Experimentally, Tl2Ge2Se5 (C2/c) has a density of 6 g/cm³ (Tl4Ge4S10 type, X-ray density, X-ray diffraction). r2SCAN+rVV10 gives Tl2Ge2Se5 (C2/c) a calculated density of 6.06 g/cm^3, a signed distance to the hull of all other phases (positive above) of -15 meV/atom and a cohesive energy of the solid of 3.33 eV per atom.
r2SCAN gives Ni3Ag3TeO8 (C2/m) (remark: the magnetic order is undecided) a largest atomic magnetic moment of 1.61 μ_B, a magnetic polarization J of 0.00 T, an absolute spin polarisation at the Fermi level of 0.00 % and an energy of the lowest non-ferromagnetic order relative to the ferromagnetic state of -3 meV per magnetic atom.
r2SCAN gives a Ru7Sc4Ge6(321) slab (Im-3m) a γ_surf of 1.9 J/m2.
r2SCAN gives an AlIn4Ti5(110) slab (P4/mmm) a vacuum work function of 4.0 eV.
r2SCAN gives the (13-1) surface of CaGeN (C2/m) an ionization potential (IP) of 2.9 eV.
As measured, CdSnP2 (I-42d) has an electron mass of 0.036 m_e (chalcopyrite, 300 K). r2SCAN predicts that chalcopyrite cadmium tin phosphide has an electron effective mass in the lightest direction of 0.08 m0, an electron effective mass in the heaviest direction of 0.08 m0, an energy of the next band above the CBM at the same k-point, relative to the CBM of 1.01 eV, a smallest vertical gap to the next band up among states near the conduction band edge of 0.92 eV, a splitting between the spin-up and spin-down conduction band minima of 0.00 eV and a hole effective mass in the lightest direction of 0.32 m0.
r2SCAN gives a Hf6N5(131) slab (C2/m) a vacuum work function of 2.6 eV.
r2SCAN+rVV10 gives a SnCaSr(201) slab (Pnma) a γ_surf of 0.8 J/m2.
r2SCAN+rVV10 predicts that Y3Ca5S8 (R-3m) has a net magnetic moment μ of 0.0 μB per atom.
PBEsol+DMFT at 600 K with a fixed double counting, paramagnetic gives Nb3In2S6 (P-62m) a calculated paramagnetic-phase band gap from dynamical mean-field theory of 0.0 eV, an effective mass enhancement from dynamical mean-field theory of 1.09, a Sommerfeld parameter γ per f.u. in dynamical mean-field theory (DMFT) of 16.9 mJ/(mol K²), a DMFT instantaneous local magnetic moment of 1.692 μ_B and a DMFT local moment m_loc on long timescales of 0.16 μ_B.
HSE06 gives diphosphorus tetrachloride (P21/c) a calculated Eg^dir of 2.92 eV.
r2SCAN+D4 gives zinc-blende gallium bismuthide a calculated density of 7.32 g/cm^3, a signed distance to the hull of all other phases (positive above) of -3 meV/atom and an electronic density of states at the Fermi level N(EF) of 0.05 per eV per atom.
the Wannier-Mott model (on r2SCAN's masses and permittivity) predicts that MgGa2Se4 (I-4) (remark: by the Wannier-Mott model) has a calculated exciton binding energy included in the optical gap of 0.06 eV.
HSE06 gives HPOCl3AsF6 (Pnma) a calculated VBM–CBM gap of 6.9 eV.
r2SCAN gives Na8As2Te (Immm) a calculated density of 2.82 g/cm^3, a signed distance to the hull of all other phases (positive above) of 25 meV/atom and a cohesive energy of the solid of 2.19 eV per atom.
In the lab, Ho3Ga5O12 (Ia-3d) shows a volume of 11.60 Å³/atom (300 K, diffraction). r2SCAN predicts that holmium gallium garnet (Ia-3d) has an average volume per atom of 11 Å3/atom.